Calculated properties

PBEsol gives HfIrCu (Cmcm, no. 63) a heat of formation of -0.60 eV/atom.
PBEsol predicts that RuRhCo6 (Pmm2, no. 25) ((001) biaxial strain, ε = +1%) has an a of 2.575 Å, a lattice parameter b of 8.069 Å, a unit-cell parameter c of 4.383 Å, a crystal density of 10.16 g/cm³, an average nearest-neighbor distance of 2.461 Å and a shortest Rh–neighbor distance in the first coordination shell of 2.537 Å.
PET-OMat-S (machine-learned potential) gives GaAl3P2Sb2 (Cm, no. 8) ((001) biaxial strain, ε = +3%) a volume per atom of 26.1 Å³ per atom.
r2SCAN gives HfZr2CrC4 (P1, no. 1) (Cm-type ordering) a net spin moment of 0.24 μB/atom.
PBEsol predicts that BAlN2 (Pca21) (+3% biaxial strain in the (001) plane) has a volume per atom of 8.1 Å³ per atom.
SevenNet-l3i5 (machine-learned potential) gives NiPtAgCuAl4 (Pmm2, no. 25) a volume per atom of 14.6 Å³ per atom.
MACE-MPA-0 (machine-learned potential) gives Cd3HgSeS3 (Imm2) a heat of formation of -0.52 eV/atom.
PBEsol predicts that Fe3Sn (P63/mmc) (-0.5% uniaxial strain along [1-100]) has a volume per atom of 13.2 Å³ per atom. Experimentally, unstrained Fe3Sn (P63/mmc) has a volume of 13.98 Å³/atom (diffraction).